## Co3AlNi2 [No. 156]
PBEsol+SOC results
DOS near EF (about ±0.2 eV): 1.032 states/eV per atom
maximum atom-resolved spin moment: 1.658 μB
maximum absolute local orbital moment: 0.081 μB

## TiSiO4 [I41md]
HISS results
calculated band gap Eg: 4.32 eV

## gray arsenic, uniaxial strain ∥ [11-20]: -1%
rVV10 results
cell volume per atom: 23.9 A^3/atom
measured: unstrained As (R-3m): volume = 21.30 Å³/atom (4 K, diffraction)

## Ga3AlBP5 [R3m], -2.25% uniaxial strain along [11-20]
PET-MAD-S 1.6+D3(BJ) (machine-learned potential) results
ΔE vs. the undeformed cell: 4.457 meV/atom
uniaxial stress (tension positive): -3.497 GPa

## Mo2Co3Ag [No. 187]
HSE12 results
net spin moment: 1.30 μB per atom

## MgYScPt2 [No. 22]
HSE12s results
DOS near EF (about ±0.4 eV): 0.552 states/eV per atom

## Cs2NaLiTe2 [No. 115]
DFT-PBEsol results
static dielectric constant κ: 9.6

## MnFe2Co [R-3m]
HISS results
DOS near EF (about ±0.2 eV): 0.249 states/eV per atom
degree of spin polarisation around EF: -11.06 %
maximum atom-resolved spin moment: 4.238 μB